DFT results

rhombohedral perovskite lanthanum aluminate, uniaxially strained by +3% along [0001] by PBEsol -> total energy per atom referenced to zero strain 10.31 meV/atom, uniaxial stress σ (positive in tension) 10.29 GPa
NbFeLiO4 in Imma, orthorhombic by vdW-DF-C09 -> largest on-site spin moment 3.583 Bohr magnetons
V2Al5 in P4/mbm by PBEsol -> density of states within about 0.4 eV of the Fermi energy 0.593 states/eV per atom
V2NiLi6F18 in C2/m, monoclinic by PBE+U -> largest on-site spin moment 1.820 Bohr magnetons
TaSbO5 in Cmcm, orthorhombic, under an applied pressure of 1.5 GPa by PBE -> lattice parameter a 7.491 angstrom, lattice parameter b 9.204 angstrom, c lattice constant 7.487 angstrom, density ρ 4.924 g/cc, mean NN distance 1.900 angstrom, d_min(Sb–first shell) 1.882 angstrom
AgZr2 in I4/mmm, tetragonal by PBEsol -> basal-plane ρλ 14.63 10⁻¹⁶ Ω m², (ρλ)_c 12.36 10⁻¹⁶ Ω m²
Ge2BiSb3Se8 in C222, orthorhombic by RPBE -> calculated energy gap 0.00 eV
Sn2VS3Se3 in P3m1, trigonal, uniaxially strained by -1.2% along [1-100] by PBE+D3(BJ) -> average Poisson strain 0.391 %
SnZnO2 in P4mm, tetragonal by rev-vdW-DF2 -> calculated minimum direct band gap 1.921 eV
MnHfSi2 in Pmn2_1, orthorhombic by PET-OMat-S (machine-learned potential) -> V/N 14.4 Å^3/atom
NbMo in Pm-3m by PET-OMat-S (machine-learned potential) -> bulk modulus B 211 GPa
Ga2TeSe in P-6m2 by LDA (remark: doubtful: it includes the strain energy of another functional's geometry) -> E_f -0.38 eV/atom
BiZnK4As in R3m, rhombohedral, (10-10) biaxial strain, ε = +0.5% by HSE06@PBE -> calculated energy gap 0.95 eV
ordered Cd0.5Hg0.5S in R3m, rhombohedral, uniaxially strained by +0.5% along [11-20] by Stillinger-Weber (force field) -> V/N 25.0 Å^3/atom
SbGa3Al2N6 in Cm, monoclinic by PET-OMat-S (machine-learned potential) -> V/N 12.3 Å^3/atom
Cu2AuTi in P4/mmm, tetragonal by LDA -> density of states within about 0.2 eV of the Fermi energy 0.948 states/eV per atom, spin polarization around the Fermi energy 8.39 %, largest on-site spin moment 0.163 Bohr magnetons
La2SbF2Cl in P4mm by PBE (remark: doubtful: the gap is so narrow that the bands may be inverted) -> harmonic mean of the directional hole effective masses 0.233 m₀
Ge in Ia-3 by MACE-MPA-0 (machine-learned potential) -> V/N 21.7 Å^3/atom [measured: Ge (Fd-3m): volume = 22.64 Å³/atom (298 K, diffraction)]
Nb4BPTe2 in P-3m1, trigonal by LDA -> density of states within about 0.2 eV of the Fermi energy 0.576 states/eV per atom
KBiRu2O6 in Imm2, -4.5% uniaxial strain along [001] by r²SCAN -> V/N 12.0 Å^3/atom
In3P2As in P3m1, trigonal, (0001) biaxial strain, ε = +2% by PBEsol -> calculated energy gap 0.23 eV
PbCsClI2 in Pmmm, orthorhombic by PBE -> transverse wave speed cT in a polycrystalline solid 0.952 km/s, Debye temperature derived from elastic moduli 89.36 K
ZrWSi2 in Pmmm by MACE-MPA-0 (machine-learned potential) -> E_f -0.13 eV/atom
anatase vanadium dioxide in I4_1/amd, tetragonal, using the NbO2 cell parameters by PBE -> mean NN distance 1.863 angstrom, average V-site bond length (6 nearest neighbors) 1.986 angstrom